Within HSE, ZrBa2GeO6 [Fm-3m] (keeping the Ba2ZrSnO6 lattice) is found to have a computed smallest direct gap of 4.648 eV.
Within r²SCAN, Al3InN4 [Amm2] is found to have a computed smallest direct gap of 2.445 eV.
Within r²SCAN, KPS [P21/m] is found to have a computed smallest direct gap of 0.628 eV.
As measured, Cu2ZnGeS2Se2 (alloy, I-4) has a band gap of 1.69 eV (film, external quantum efficiency edge). Within r2SCAN+D3(BJ)-ATM, Cu2ZnGeS2Se2 [Fmm2] (on the lattice of Cu2ZnSiS2Se2) is found to have a computed smallest direct gap of 0.562 eV.
Within GGA-PBEsol, Ge3Si5C8 [P3m1] is found to have a computed smallest direct gap of 2.715 eV.
Within HSE, SnTiHfBa3O9 [P3m1] is found to have a computed smallest direct gap of 4.679 eV.
Measurements on unstrained AlAs (zincblende, F-43m) find a smallest direct gap of 3.14 eV (300 K, transmission). AlAs [P42/mnm] (-2.4% uniaxial strain parallel to [110]) was studied in rSCAN, where its computed smallest direct gap equals 1.670 eV.
Within HSE06+D3, YTeBr [Pmmn] (+1% biaxial strain parallel to (001)) is found to have a computed smallest direct gap of 2.303 eV, an energy relative to the unstrained cell of 1.622 meV/atom and a mean in-plane stress, positive in tension of 0.817 GPa.
Within HSE, Sr2OIBr [Ima2] ((100) in-plane biaxial strain of +1.5%, no out-of-plane cell relaxation) is found to have a computed smallest direct gap of 4.614 eV, an energy relative to the unstrained cell of 1.955 meV/atom and a mean in-plane stress, positive in tension of 0.655 GPa.
Within WC, HfMgN2 [I41/amd] is found to have a computed smallest direct gap of 0.644 eV.
beta-Ge3N4 [P63/m] was studied in HSE, where its computed smallest direct gap equals 3.712 eV.
Within GGA-PBEsol, B4N3P [Cm] (-1.5% biaxial strain parallel to (001)) is found to have a computed smallest direct gap of 0.641 eV.
Within TPSS, Si4C3Ge [I-42m] (remark: doubtful: the gap is so narrow that the bands may be crossed or inverted) is found to have a computed smallest direct gap of 0.114 eV.
Within M06-SX, HgCd3Se3Te [P3m1] (on the lattice of HgZn3Se3Te) is found to have a computed smallest direct gap of 0.774 eV.
Within r2SCAN+D4, Zn2SSe [I-42d] (+1% biaxial strain in the (110) plane, other dimensions held) is found to have a computed smallest direct gap of 2.201 eV.
Within DFT-LDA, LuRb3Cl6 [R-3] is found to have a computed smallest direct gap of 4.925 eV.
As measured, unstrained ZnS (2H, P63mc) has a band gap of 3.91 eV (2 K, gap at Gamma). wurtzite ZnS [P63mc] (+4.5% shear deformation between [0001] and [11-20]) was studied in r²SCAN, where its computed smallest direct gap equals 2.717 eV.
Within HSE, CaCsRbH4 [I4mm] is found to have a computed smallest direct gap of 4.196 eV.
Within r2SCAN+D3(BJ), C4N6 [Cmce] (at p = 4 GPa) is found to have a computed smallest direct gap of 1.405 eV.
Ga5P4Sb [R3m] (at p = 4.5 GPa) was studied in evGW0@r2SCAN (remark: doubtful), where its computed smallest direct gap equals 1.051 eV.
Within DD-r2SCANH, AlBiO3 [C2/m] (+2% biaxial strain in the (001) plane, other dimensions held) is found to have a computed smallest direct gap of 5.257 eV.
Within DD-r2SCANH, Cd5MgTe6 [P3m1] is found to have a computed smallest direct gap of 2.116 eV.
Experimentally, Nb2SrO6 (P21/c) has a band gap of 4.18 eV (powder, UV-vis diffuse reflectance absorption edge). Nb2SrO6 [C2/m] was studied in SOGGA, where its computed smallest direct gap equals 3.587 eV.
As measured, SiO2 (P42/mnm) has an optical gap of 8.75 eV (single crystal, 290 K, optical absorption threshold). α-quartz SiO2 was studied in HSE, where its computed smallest direct gap equals 7.970 eV.
InLaO3 [P63/mmc] was studied in DFT-LDA, where its computed smallest direct gap equals 2.390 eV.
SrAcAlO4 [I4mm] was studied in r²SCAN, where its computed smallest direct gap equals 3.900 eV.
Within HSE, Y3LaCa3O9 [R3] is found to have a computed smallest direct gap of 5.499 eV.
Within DSH+SOC, CsRb5Au2Br4 [C2/m] (-1.5% biaxial strain in the (001) plane, other dimensions held) is found to have a computed smallest direct gap of 4.734 eV.
Within GGA-PBEsol, GaB4As4Sb [Imm2] (remark: doubtful: the gap is so narrow that the bands may be crossed or inverted) is found to have a computed smallest direct gap of 0.051 eV.
Within r2SCANh, Al2NP [P3m1] (+1% biaxial strain parallel to (0001)) is found to have a computed smallest direct gap of 0.857 eV.
Bi2O2Se [I4/mmm] was studied in HISS, where its computed smallest direct gap equals 2.575 eV.
ReCs3O4 [I-42m] was studied in HSE, where its computed smallest direct gap equals 3.333 eV.